Simulation summary

- Nb2Ni3Co (R-3m): GGA-PBEsol (remark: without LO-TO splitting) highest phonon wavenumber at q = 0 (without LO–TO splitting) 397 1/cm
- MgPt6Zn (Fm-3m): GGA-PBEsol volume 15 Å³/atom
- Cs2KYNb2O8 (P3m1): HSE (remark: doubtful: it includes the strain energy of another functional's geometry) energy of mixing ΔE_mix (reference states: K3YNb2O8 and Cs3YNb2O8, both in space group P-3m1) 0.018 meV atom⁻¹
- O1 P2 Zr2 (C2/m, no. 12), -2% biaxial strain parallel to (100): HISS+SOC theoretical band-gap energy 0.0 eV
- Nb1 Pt3 (Pm-3m, no. 221): HSE elastic modulus C44 63.11 GPa, Poisson's ratio ν_H in the Hill approximation 0.390, speed of sound (longitudinal, polycrystalline) 4.477 km s⁻¹, speed of sound (shear waves, polycrystal) 1.900 km s⁻¹, θ_D^el 256.4 K
- Al2 O7 Si2 (C2/m, no. 12): GGA-PBEsol speed of sound (shear waves, polycrystal) 4.899 km s⁻¹, θ_D^el 763.3 K
- Al1 Ta1 Zr1 (Cmme, no. 67): PET-OMAD-S (machine-learned potential) volume 19 Å³/atom
- Al3 V2 Zn3 (C222, no. 21): HSE03 (remark: doubtful) G_VRH 68.49 GPa, polycrystalline Young's modulus (Hill) 168.7 GPa, highest Γ-point phonon frequency of the simulation cell 342.2 1/cm, Poisson's ratio ν_H in the Hill approximation 0.232, speed of sound (longitudinal, polycrystalline) 6.071 km s⁻¹, speed of sound (shear waves, polycrystal) 3.588 km s⁻¹
- Li4PoTe (P4/mmm): PET-MAD-S 1.6 (machine-learned potential) energy of mixing ΔE_mix (reference states: Li2Po and Li2Te, both in space group Fm-3m) 2.076 meV atom⁻¹
- Bi2 S2 Se1 (Immm, no. 71): GGA-PBEsol E_form -0.3 eV atom⁻¹
- Bi1 Ca1 S3 (C2/m, no. 12): r²SCAN frequency of the lowest Γ-point optical mode (negative values denote imaginary frequencies) -44.01 1/cm
- CaSnAs2O8 (C2/m): MACE-MPA-0 (machine-learned potential) frequency of the lowest Γ-point optical mode (negative values denote imaginary frequencies) 69.46 1/cm
- Co3 Fe1 Pt2 (P2/m, no. 10): mTASK DOS near E_F (about ±0.2 eV) 0.713 states/eV per atom, spin polarisation near the Fermi level -72.28 %, largest atomic spin magnetic moment 3.160 Bohr magnetons
- Au5 Cu1 (Cmmm, no. 65): PET-OMat-S (machine-learned potential) (remark: without LO-TO splitting) highest phonon wavenumber at q = 0 (without LO–TO splitting) 143 1/cm
- In2 Nb3 Rh4 Ta1 (Amm2, no. 38): PET-OMat-S (machine-learned potential) E_form -0.4 eV atom⁻¹
- rock-salt InSe (Fm-3m, no. 225), +2.25% (001) biaxial strain, out-of-plane dimension fixed: GGA-PBEsol (remark: without LO-TO splitting) highest phonon wavenumber at q = 0 (without LO–TO splitting) 104 1/cm; vs experimental value: unstrained InSe (gamma (layered), R3m): highest zone-centre phonon 227 cm⁻¹ (Raman)
- HfSiO4 (I41/amd), +3% biaxial strain in the (001) plane: r²SCAN strain energy per atom 22.89 meV atom⁻¹, ⟨σ_∥⟩ (tension positive) 10.56 GPa
- Al1 B1 N2 (Cm, no. 8): LDA theoretical direct band gap 3.417 eV
- Ba1 Bi1 Ca1 O6 Sb1 (R3, no. 146): GW (G0W0 from PBE) theoretical band-gap energy 3.3 eV
- Cu (Fm-3m, no. 225), [110] axis strained uniaxially by -1%: optB86b-vdW volume 12 Å³/atom; vs experimental value: unstrained Cu (Fm-3m): volume 11.81 Å³/atom (diffraction)
- Ba1 S4 Sc4 Se4 Sr1 (C222, no. 21), at a pressure of 4 GPa: HSE (remark: without LO-TO splitting) highest phonon wavenumber at q = 0 (without LO–TO splitting) 406 1/cm
- Ca2CdSeO6 (R-3): PET-OMat-S (machine-learned potential) volume 13 Å³/atom
- Ge3 Pb1 Si2 (P3m1, no. 156): LDA E_form 0.2 eV atom⁻¹
- As1 Cu1 F1 Sr1 (P4/nmm, no. 129): MS-PBEl E_form -1.7 eV atom⁻¹